First-principles data

| formula | space group | case | theory | remark | result | expt. |
|---|---|---|---|---|---|---|
| monoclinic Pd3Pt5Si8 | Pm, no. 6 | under uniaxial strain of -2% in the [001] direction | PET-OMAD-S (machine-learned potential) | - | mean atomic volume 14.7 Å^3/atom | - |
| rock-salt CrN | Fm-3m | - | revPBE | not the ground state | mean carrier speed at the Fermi energy 2.146 10⁵ m/s; spin polarization P close to the Fermi level 73.57 %; maximum site-projected spin moment 2.361 μ_B | ordered moment 2.4 μB (for Cr, in the orthorhombic phase below the Néel point, by neutron diffraction) |
| Ga2SeS | P63mc | -0.75% biaxial strain in the (0001) plane | PBE+D3(BJ) | - | lowest optical-branch frequency at the BZ center (negative for an imaginary mode) 21.28 cm^-1; average ε_∞ 7.156; directionally averaged long-wavelength refractive index 2.675 | unstrained Ga2SeS (alloy, P63/mmc): electronic permittivity 6.21 (single-oscillator fit of optical refractive index) |
| rhombohedral GeO4Zr | R-3m, no. 166 | - | DFT (PBE) | - | CBM effective mass 0.45 m0 | - |
| zircon-type bismuth vanadium tetraoxide | - | ε_biax = +2.4% in the (001) plane | MACE-MPA-0 (machine-learned potential) | - | mean atomic volume 15.3 Å^3/atom | unstrained BiVO4 (I41/amd): volume 14.63 Å³/atom (diffraction) |
| Zn5HgS3Te3 | P3m1 | - | PET-MAD-S 1.6 (machine-learned potential) | - | lowest optical-branch frequency at the BZ center (negative for an imaginary mode) 23.82 cm^-1 | - |
| Ge2Si4C | Cm | - | r2SCAN meta-GGA | - | N(E) within ~0.4 eV of E_F 0.052 states/eV per atom | - |
| quadruple perovskite BiCu3Mn4O12 | - | - | r2SCAN meta-GGA | - | magnetic moment 0.80 μB/atom | - |
| orthorhombic Pd3PtRu2Si3 | Amm2, no. 38 | (001) biaxial strain, ε_∥ = +2%, ε_⊥ = 0 | LAK | - | N(E) within ~0.2 eV of E_F 0.509 states/eV per atom | - |
| GaAl5Sb6 | P3m1 | - | DFT (PBEsol) | - | CBM effective mass 0.06 m0 | - |
| 2H-gallium monoarsenide | - | - | RPBE | - | mean atomic volume 25.0 Å^3/atom | GaAs (F-43m): volume 22.59 Å³/atom (diffraction) |
| orthorhombic O6Pb2SnTi | Pmm2, no. 25 | - | r2SCAN meta-GGA | - | E_f -2.05 eV atom⁻¹ | - |
| monoclinic C2Rh6ScSe2 | Pm, no. 6 | (010) biaxial strain, ε_∥ = +3%, ε_⊥ = 0 | DFT (PBE) | - | N(E) within ~0.4 eV of E_F 0.631 states/eV per atom | - |
| AuGaAl | R-3m | - | RPBE | doubtful: it includes the strain energy of another functional's geometry | E_f -0.23 eV atom⁻¹ | - |
| orthorhombic CdF4Mg | Cmmm, no. 65 | - | DFT (PBE) | without LO-TO splitting | maximum zone-center phonon frequency (no LO-TO splitting) 470 cm^-1 | - |
| monoclinic AsGa2In2P3 | Pm, no. 6 | with the lattice vectors of In2Al2P3As | DFT (PBEsol) | doubtful: the gap is so narrow that the bands may be inverted | hole effective mass (harmonic mean over directions) 0.094 m0 | - |
| rhombohedral Co4Fe2GeIn | R-3m, no. 166 | - | r2SCAN meta-GGA | - | maximum site-projected spin moment 3.039 μ_B | - |
| Sb2S3 | - | sheet | HSEsol | - | conduction band minimum below the vacuum level 4.06 eV | - |
| trigonal Li2PbS5Sn | P3m1, no. 156 | - | vdW-DF-cx | - | mean atomic volume 20.4 Å^3/atom | - |
| trigonal germanium carbide | P3m1, no. 156 | ε_biax = -4.5% in the (0001) plane | r2SCAN meta-GGA | - | length of lattice vector a 3.081 Å; unit-cell parameter c 13.35 Å; volumetric mass density 6.402 g/cm3; mean NN distance 1.913 Å; shortest Ge–neighbor distance in the first coordination shell 1.913 Å; longest Ge–neighbour distance in the first coordination sphere 1.969 Å | - |
| trigonal magnesium silicon nitride | P3m1, no. 156 | - | DFT (PBE) | - | mean atomic volume 11.1 Å^3/atom | - |
| Mg3Cu5 | C222 | - | DFT (PBEsol) | - | E_f -0.01 eV atom⁻¹ | - |
| orthorhombic Co9NbTaTi | Amm2, no. 38 | under uniaxial strain of +2% in the [100] direction | DFT (PBE) | doubtful: the cells may be in different spin or electronic states, so their differences needn't come from the stated change | N(E) within ~0.4 eV of E_F 1.032 states/eV per atom; spin polarization P close to the Fermi level -50.01 %; maximum site-projected spin moment 0.896 μ_B; E_strain 0.823 meV atom⁻¹; uniaxial stress (+ tensile, − compressive) 2.887 GPa | - |
| rhombohedral GeSi | R-3m, no. 166 | under uniaxial strain of +2% in the [11-20] direction | GFN1-xTB (tight binding) | - | lowest optical-branch frequency at the BZ center (negative for an imaginary mode) 69.19 cm^-1 | - |